r²SCAN0+SOC run on Mg₃Cd₄S₅Se₂ (R3m), in the Mg₃Zn₄S₅Se₂ lattice finished: calculated E_g^dir = 3.867 eV
PBEsol run on Cu3Au-type PtCu₃, -1.2% biaxial strain parallel to (001) finished: density of states N(E) averaged over approximately E_F ± 0.2 eV = 0.465 states/eV per atom, strain-induced change in total energy = 2.012 meV/atom, avg. in-plane stress (+ = tension) = -2.293 GPa
PET-OMat-S (machine-learned potential) run on BeZnSnPbP₄ (I4̄) finished: bulk modulus K = 65 GPa
GLLB-SC run on PH4Br (P4/nmm) finished: calculated E_g^dir = 7.278 eV
r²SCAN0 run on Mg₂Zn₂S₃Se (Pm), +0.8% uniaxial deformation along [010] finished: calculated band gap E_g = 4.43 eV
PBEsol+D3(BJ) run on Sr₂CdI₆ (strontium cadmium iodide) (P3̄1m), P = 1.5 GPa finished: calculated E_g^dir = 2.161 eV
GW (G₀W₀@PBE) run on La₂CuAsS₅ (Ima2) finished: calculated band gap E_g = 2.25 eV
GW (G₀W₀@HSE06) run on 3R-silver aluminum oxide finished: calculated band gap E_g = 3.34 eV; vs experiment: optical gap 3.6 eV (powder, diffuse reflectance)